Simulation summary

## AgAlS<sub>2</sub> in P3m1, #156, Ag-site Na (Na<sub>Ag</sub>), 25% Na substitution
DFT-HSE06 results
computed largest eigenvalue gap in the neighborhood of the Fermi level: 2.878 eV
computed HOMO-LUMO energy gap ΔE<sub>HL</sub>: 2.878 eV
experimental value: undoped AgAlS2 (I-42d): band gap 3.19 eV (single crystal, 300 K, thermoreflectance)

## CaSc2Zn9 in C2/m, (100) surface, 12.8 Å film
MACE-MPA-0 (machine-learned potential) results
specific surface energy: 1.13 J m⁻²

## TaW3S5Se3 in P3m1, Mo substituting for W (site 1 of 3), 1 in 9
DFT-r2SCAN results
remark: doubtful: it includes the strain energy of another functional's geometry
substitution energy: -0.26 eV

## ordered VW<sub>2.5</sub>Mo<sub>2.5</sub> in C2/m, #12, neutral vanadium vacancy (Vac<sub>V</sub>), 36-site supercell
DFT-r2SCAN results
average outward movement of the atoms coordinating the defect site: -0.018 angstrom
largest displacement of a host atom: 0.027 angstrom

## BaMgPt<sub>2</sub>In in I-4m2, #119
DFT-HSE06 results
mean density of states in a window of roughly ±0.4 eV centred on E<sub>F</sub>: 0.402 states/eV per atom
Hill shear modulus: 23.20 GPa
VRH Young's modulus: 63.05 GPa
elastic stiffness c11: 99.07 GPa
elastic stiffness c12: 49.55 GPa
elastic stiffness c13: 65.39 GPa

## In<sub>2</sub>Ga<sub>2</sub>STe<sub>3</sub> in R3m, #160
AM05 results
mean density of states in a window of roughly ±0.2 eV centred on E<sub>F</sub>: 0.348 states/eV per atom

## La<sub>3</sub>ScPd<sub>12</sub> in P4/mmm, #123, neutral La interstitial (La<sub>i</sub>), 32 atoms per supercell, pure elements as reference
DFT-PBEsol results
formation enthalpy: 5.61 eV

## V<sub>3</sub>Ag<sub>2</sub> in I4/mmm, #139
DFT-r2SCAN results
formation energy from the elements: 0.16 eV/atom

## Y3Ru2Al9 in Immm, neutral Ru vacancy, 28-atom cell
DFT-r2SCAN results
mean density of states in a window of roughly ±0.4 eV centred on E<sub>F</sub>: 0.397 states/eV per atom

## (1 1 0) AgAl<sub>3</sub> surface in P4/nmm, #129, t<sub>film</sub> = 10.2 Å
mBEEF results
workfunction: 4.58 eV

## BaRh<sub>2</sub>In<sub>5</sub>, slab cut parallel to the (010) plane, thickness t ≈ 8 Å (ordered-cell indices), Mg substitution at the outermost In sites
DFT-HSE06 results
remark: doubtful
mean density of states in a window of roughly ±0.2 eV centred on E<sub>F</sub>: 0.496 states/eV per atom

## Hf2Cu2GeSiBi2 in P-4m2
DFT-PBEsol results
mean density of states in a window of roughly ±0.4 eV centred on E<sub>F</sub>: 0.293 states/eV per atom

## (0 0 1) FeAs<sub>4</sub> surface in C2/m, #12, t<sub>film</sub> = 9.3 Å
SevenNet-l3i5 (machine-learned potential) results
specific surface energy: 0.78 J m⁻²

## 413 MAX phase Ti<sub>4</sub>AlN<sub>3</sub>
DFT-r2SCAN results
formation energy from the elements: -1.65 eV/atom

## Sc3CoIn3Ge2 in P-62m, (10-10) surface, 18.2 Å film
DFT-PBEsol results
computed band gap: 0.00 eV

## MnAu2Ga in Fm-3m, (110) surface, 8.9 Å film
DFT-PBEsol results
average nearest-neighbour interatomic distance: 2.726 angstrom
separation of the film's two opposite outermost atomic planes: 6.897 angstrom
minimum interatomic distance: 2.715 angstrom

## SrCu2In5 in C2/m
OFR2 results
computed band gap: 0.00 eV

## M'-LuTaO<sub>4</sub>, Lu-site Hf (Hf<sub>Lu</sub>), 1-in-4 replacement
DFT-r2SCAN results
lattice parameter along the a axis: 5.044 angstrom
length of lattice vector b: 5.336 angstrom
lattice constant c: 5.221 angstrom
⟨d⟩ from the doped site to its 8 NNs: 2.214 angstrom
ΔV/V (per-atom volumes): -2.015 %

## Ba<sub>2</sub>CdAsBi in Cmc2<sub>1</sub>, #36
DFT-HSE06 results
computed largest eigenvalue gap in the neighborhood of the Fermi level: 0.444 eV
computed HOMO-LUMO energy gap ΔE<sub>HL</sub>: 0.444 eV

## Ti<sub>2</sub>Nb<sub>6</sub>GaB<sub>7</sub> in Cm, #8, far configuration
DFT-r2SCAN results
minimum distance between the two gallium atoms: 3.888 angstrom

## PdTeO<sub>3</sub> in P2<sub>1</sub>/m, #11, 2D form, 1 monolayer
HISS+SOC results
computed smallest valence-to-conduction band gap at the same k-point: 4.040 eV
m<sub>h</sub>* (harmonic average over directions): 1.510 m_0

## (10-11) AlB2-type YSi<sub>2</sub> surface, t<sub>film</sub> = 15.7 Å
r2SCAN+SOC results
mean density of states in a window of roughly ±0.2 eV centred on E<sub>F</sub>: 0.496 states/eV per atom

## CsNa2Bi in R-3m, neutral H interstitial, 32-atom cell, from the pure elements
MACE-MPA-0 (machine-learned potential) results
formation enthalpy: 0.15 eV

## Ti<sub>7</sub>Co<sub>6</sub> in R-3m, #166
BEEF-vdW results
mean density of states in a window of roughly ±0.4 eV centred on E<sub>F</sub>: 1.133 states/eV per atom